MACE-MPA-0 (machine-learned potential) gives MoVSi (space group #129) (remark: without LO-TO splitting) an ω<sub>max</sub>(Γ) of 334 cm^-1. PBEsol predicts that WTa<sub>5</sub>C<sub>6</sub> (space group #21) has a heat of formation of 0.03 eV/atom. HSE06+D3(BJ) gives ordered HfTe<sub>2.5</sub>Se<sub>0.5</sub> (space group #6) a heat of formation of -0.85 eV/atom. r2SCAN0 gives chalcopyrite CuAlTe<sub>2</sub> (-1.5% biaxial strain in the (100) plane) a cell volume per atom of 26.9 Å^3/atom. r2SCAN+SOC gives TaCu (space group Pnma) a calculated band gap E<sub>g</sub> of 0.00 eV. r2SCAN+SOC predicts that HfTiSi (space group Ima2) has a mean density of states in a window of roughly ±0.2 eV centred on E<sub>F</sub> of 0.413 states/eV per atom and an E − E(P-62m) of 73.34 meV atom⁻¹. MS2 predicts that ordered Hf<sub>0.5</sub>Zr<sub>0.5</sub>B (space group #38) has a calculated band gap E<sub>g</sub> of 0.00 eV. LAK predicts that NiPd<sub>2</sub>Zn (space group #225) (on the lattice of NiAu2Zn) has a mean density of states in a window of roughly ±0.2 eV centred on E<sub>F</sub> of 0.948 states/eV per atom, a mean Fermi speed of 2.164 10⁵ m/s, a DOS spin polarization near E<sub>F</sub> of -80.33 % and a largest atomic spin magnetic moment of 1.013 μ_B. Measurements on unstrained CeO2 (fluorite, Fm-3m) find a band gap of 3.2 eV (single crystal, UV-visible absorption). HSE06 predicts that fluorite CeO<sub>2</sub> (-4.5% biaxial strain in the (110) plane) has a calculated band gap E<sub>g</sub> of 3.56 eV. r2SCAN gives Fe2Co4NiPtB4 (space group Amm2) a heat of formation of -0.18 eV/atom. r2SCAN predicts that Sr<sub>2</sub>CaAg (space group #99) has an ab-plane electron-phonon resistivity at 300 K of 20.14 μΩ-cm, a c-axis electron-phonon resistivity at 300 K of 15.81 μΩ-cm, an EPC constant λ of 0.185 and an electron mean free path (EMFP) at 300 K of 14.30 nm. HSE06+D3(BJ) gives P (space group #10) (+1% uniaxial strain along [010], other dimensions held) a lowest optical phonon frequency at Γ (imaginary shown as negative) of 150.5 cm^-1. r2SCAN predicts that Pb2SSe (space group C2/m) (-1% biaxial strain in the (001) plane) has an E<sub>strain</sub> of 1.849 meV atom⁻¹ and a mean in-plane normal stress in the tension-positive convention of -1.068 GPa. HSE06 predicts that MgWSe4 (space group C2/c) has a calculated band gap E<sub>g</sub> of 0.59 eV. PET-OMAD-S (machine-learned potential) predicts that Ta<sub>3</sub>MoAsP<sub>3</sub> (space group #38) has a lowest optical phonon frequency at Γ (imaginary shown as negative) of 88.88 cm^-1. MGGAC gives ordered GaP<sub>0.2</sub>As<sub>0.8</sub> (space group #82) a direction-averaged hole mass m<sub>h</sub> (harmonic mean) of 0.214 m_0.